Calculated properties

Crystal  Space group  Case  Theory  Remark  Mean atomic volume [Å³ per atom]  measured
MoReS<sub>4</sub>  P-6m2, No. 187  at 2 GPa  PBE+D3(BJ)  -  16.4  -
KFeF<sub>3</sub> (potassium trifluoroferrate(II))  I4/mcm, No. 140  -  DFT (PBEsol)  -  13.6  KFeF3 (Pm-3m): volume = 13.98 Å³/atom (diffraction)
CoNiO2  P2/m  +1.2% biaxial strain in the (001) plane  rigid-ion Morse (force field)  doubtful: it relaxed to a cell whose proportions differ from the given one's by over 8%  9.5  -
Pt<sub>2</sub>Pd<sub>2</sub>GeSi  Cm, No. 8  +1.2% uniaxial strain along [010]  DFT (PBEsol)  -  15.8  -
YScAl<sub>2</sub>O<sub>6</sub>  P2<sub>1</sub>/c, No. 14  at 2.5 GPa  PET-OMAD-S+D3(BJ) (machine-learned potential)  -  10.9  -
Ru<sub>4</sub>Ge<sub>3</sub>C  R3, No. 146  -  PET-MAD-S 1.6+D3(BJ) (machine-learned potential)  -  13.4  -
PtNi<sub>3</sub>Si<sub>4</sub>  Pm, No. 6  at 7.5 GPa  MS2  -  12.2  -
YIn2Ga9N12  P1  -  MACE-MPA-0 (machine-learned potential)  -  12.8  -
YScInN<sub>3</sub>  P3m1, No. 156  -1.6% biaxial strain in the (10-10) plane  DFT (PBEsol)  -  12.4  -
rutile iridium(IV) oxide  -  -1.5% biaxial strain in the (001) plane  DFT (PBE)  -  10.7  unstrained IrO2 (P42/mnm): volume = 10.68 Å³/atom (diffraction)
CaCuP  P6<sub>3</sub>/mmc, No. 194  -  DFT (PBEsol)  -  17.8  -
PtTiSi  F-43m, No. 216  -  DFT (PBEsol)  -  16.1  -